GFN1-xTB (tight binding) predicts that NiTi3S6 in No. 148 (remark: doubtful: it relaxed to a cell whose proportions differ from the given one's by over 8%) has a volume of 17 Å³/atom. When NiTi3S6 (R-3) is measured, the volume is 16.95 Å³/atom (diffraction).
PBEsol gives CuSrGe3 in No. 107 a volume of 19 Å³/atom.
HSEsol predicts that Cu4CoNb in No. 216 (-3% biaxial strain in the (001) plane) has a volume of 12 Å³/atom.
PBEsol predicts that CaSn2O5 in C2/c has a volume of 14 Å³/atom.
PBEsol gives Cu2PtCo3 in No. 38 a volume of 12 Å³/atom.
PBEsol gives Al5Ni4Ru in No. 156 (at 2 GPa) a volume of 13 Å³/atom.
SevenNet-l3i5 (machine-learned potential) gives NbRu2Co in Pmm2 a volume of 14 Å³/atom.
r2SCAN+D3(BJ) predicts that HfTe2 in No. 186 (-1.6% biaxial strain in the (0001) plane) has a volume of 30 Å³/atom.
PBEsol gives Cu2PdF5 in No. 12 a volume of 14 Å³/atom.
PBEsol predicts that TaAsP in No. 13 has a volume of 17 Å³/atom.
r2SCAN gives SrP in No. 225 a volume of 30 Å³/atom. Experiment gives SrP (P-62m) a volume of 28.14 Å³/atom (diffraction).
r2SCAN gives ZrCo7 in P-6m2 a volume of 12 Å³/atom.
PET-OMat-S (machine-learned potential) predicts that Ag2FeCuBi2O8 in P-4 has a volume of 16 Å³/atom.
MACE-MPA-0 (machine-learned potential) predicts that Ga3Ru7 in No. 12 has a volume of 14 Å³/atom.
r2SCAN+rVV10 gives MnTaSe3 in P21/m (remark: doubtful: it relaxed to a cell whose proportions differ from the given one's by over 8%) a volume of 21 Å³/atom.
LDA gives KB6 in Pm-3m a volume of 10 Å³/atom.